As measured, CuO (C2/c) has a volume of 10.13 Å³/atom (diffraction). We ran rVV10 on tetragonal CuO (P4/nmm, #129) and found that its V/N is 12 Å³ per atom. When tetragonal Ba<sub>4</sub>CaO<sub>5</sub> (I4/mmm, #139) (under biaxial strain of +1.6% in the (100) plane) is calculated with PET-OMat-S+D3(BJ) (machine-learned potential), the V/N is 21 Å³ per atom. Experimentally, LaN (Fm-3m) has a volume of 18.50 Å³/atom (diffraction). We ran DFT-PBE on rock-salt LaN and found that its V/N is 19 Å³ per atom. As measured, unstrained Sr3AlAs3 (Cmce) has a volume of 28.48 Å³/atom (200 K, diffraction). We ran PET-OMAD-S (machine-learned potential) on orthorhombic Sr<sub>3</sub>AlAs<sub>3</sub> (Cmce, #64) (-1.5% [100] uniaxial strain) and found that its V/N is 28 Å³ per atom. We ran DFT-PBEsol on orthorhombic TiTa<sub>2</sub>Al<sub>9</sub> (Fmmm, #69) and found that its V/N is 16 Å³ per atom. We ran RPBE on trigonal Zn<sub>2</sub>SSe (P3m1, #156) (under biaxial strain of +2% in the (0001) plane) and found that its V/N is 23 Å³ per atom. Measurements on PbS (Fm-3m) find a volume of 25.91 Å³/atom (150 K, diffraction). We ran DFT-PBE on B1 PbS and found that its V/N is 27 Å³ per atom. When rhombohedral GaBP<sub>2</sub> (R3m, #160) (-1% [0001] uniaxial strain) is calculated with MACE-MPA-0 (machine-learned potential), the V/N is 16 Å³ per atom. We ran PET-OMAD-S (machine-learned potential) on monoclinic Ta<sub>5</sub>NbC<sub>6</sub> (C2/m, #12) (+0.8% [100] uniaxial strain) and found that its V/N is 11 Å³ per atom. When Hf2SiC (P4/mmm) is calculated with DFT-r2SCAN, the V/N is 16 Å³ per atom. Experiment gives unstrained CaCd2As2 (P-3m1) a volume of 23.99 Å³/atom (diffraction). When CaCd2As2 (P-3m1) (+3% biaxial strain in the (0001) plane) is calculated with LAK, the V/N is 26 Å³ per atom. When trigonal Zn<sub>2</sub>SeTe (P3m1, #156) (+1% [0001] uniaxial strain) is calculated with Stillinger-Weber (force field), the V/N is 26 Å³ per atom. When RuNiCu (P3m1) is calculated with DFT-PBE, the V/N is 12 Å³ per atom. Experimentally, unstrained BN (F-43m) has a volume of 5.91 Å³/atom (diffraction). We ran DFT-r2SCAN on wurtzite BN (-3% [0001] uniaxial strain) and found that its V/N is 6 Å³ per atom. We ran DFT-r2SCAN on monoclinic TaNb<sub>4</sub>N<sub>5</sub> (Cm, #8) (-1% [001] uniaxial strain) and found that its V/N is 11 Å³ per atom. When orthorhombic TiCoSi (Pnma, #62) is calculated with DFT-PBE, the V/N is 13 Å³ per atom.